B5Ir3W2 (P-6m2, No. 187) was studied in r²SCAN, where its modulus of rigidity (G) equals 73 GPa and its modulus of elasticity equals 203 GPa. Within r²SCAN, a neutral sulfur vacancy defect in Pt3S8Ta2 (Pbam, No. 55) (S-rich growth conditions) is found to have a formation energy of 2.33 eV. IrScSi2 (Pnma, No. 62) was studied in r²SCAN, where its formation energy equals -0.85 eV per atom. Within r²SCAN, the paraelectric Bi2O9SrTa2 (105) surface (I4/mmm, No. 139) (remark: perhaps lowered by a distortion) is found to have a surface energy per unit area of 1.23 J/m2. O5Ti2V (C2/c, No. 15) was studied in r²SCAN, where its bulk modulus B0 equals 197 GPa. A dilute La solute in Zr6C5 (C2/m) was studied in r²SCAN, where its E_sol(La) equals 2.70 eV, its La solution enthalpy at saturation equals 2.70 eV and its lattice volume change per dissolved lanthanum atom equals 10.8 Å³. As4Si3 (P-43m, No. 215) was studied in r²SCAN, where its crystal density equals 4.22 g/cm^3, its energy relative to the most stable decomposition products equals 68 meV per atom and its E_coh per atom equals 3.69 eV per atom. Within r²SCAN, beta-BFe is found to have a crystal density of 6.81 g/cm^3, an energy relative to the most stable decomposition products of 20 meV per atom and a DOS(EF) of 0.42 per eV per atom. Measurements on it find a density of 6.75 g/cm³. the In2OY4 (011) surface (P2_1/m, No. 11) was studied in r²SCAN+rVV10, where its E_vac − EF equals 3.61 eV. Within r²SCAN+rVV10, LiH9C5O2 (P21/c) is found to have a modulus of rigidity (G) of 6 GPa and a modulus of elasticity of 16 GPa. Within r²SCAN, MgSb2Te4 (R-3m, No. 166) is found to have a magnetic moment of 0.00 μB/atom. Be15Cu8Ga8MgTe32 (P-4, No. 81) was studied in HSEsol, where its magnetic moment equals 0.00 μB/atom. GaMnNi2 (I4/mmm, No. 139) was studied in r²SCAN, where its volume equals 12.1 Å³ per atom. Ca2N8Si5 (Cc, No. 9) was studied in r²SCAN+rVV10, where its volume equals 11.9 Å³ per atom. Within r²SCAN, the BaO12Sr3Ti4 (100) surface (Pmm2, No. 25) is found to have a surface energy per unit area of 1.23 J/m2. Cu3GeS4 (I-42m, No. 121) was studied in r²SCAN, where its bulk modulus B0 equals 87 GPa. ordered Mg0.25Cd0.75S (Pmn2_1, No. 31) was studied in r²SCAN, where its volume equals 24.7 Å³ per atom. BiGa2Se4 (P4/nnc, No. 126) (start: r²SCAN) was studied in GW (G0W0@r²SCAN), where its theoretical band gap equals 3.08 eV. Al15As4NiSb12 (R3m, No. 160) was studied in r²SCAN+rVV10, where its crystal density equals 4.25 g/cm^3, its energy relative to the most stable decomposition products equals 94 meV per atom, its E_coh per atom equals 3.59 eV per atom and its DOS(EF) equals 0.15 per eV per atom. Within r²SCAN, beta-P2Zn (P2_1/c, No. 14) is found to have a crystal density of 3.59 g/cm^3, an energy relative to the most stable decomposition products of -121 meV per atom and an E_coh per atom of 3.08 eV per atom. In the lab, P2Zn (P21/c) shows a density of 3.55 g/cm³ (β, monoclinic). Within r²SCAN, the (100) surface of IrGa3 (P42/mnm) is found to have a surface energy per unit area of 0.97 J/m2. Al4GeS4 (Pa-3) was studied in r²SCAN, where its crystal density equals 2.68 g/cm^3, its energy relative to the most stable decomposition products equals -51 meV per atom and its E_coh per atom equals 4.31 eV per atom. Within r²SCAN, NaO6Sr3Ta (R-3c, No. 167) is found to have a formation energy of -3.05 eV per atom. Ca3Cl2Se2 (R-3m, No. 166) was studied in an estimate of Ce³⁺'s light (r²SCAN+U ΔSCF and a learned potential's force constants), where its estimated Stokes shift of the Ce³⁺ emission equals 0.17 eV and its estimated FWHM of each of the two Ce³⁺ emission bands at 300 K equals 157 meV.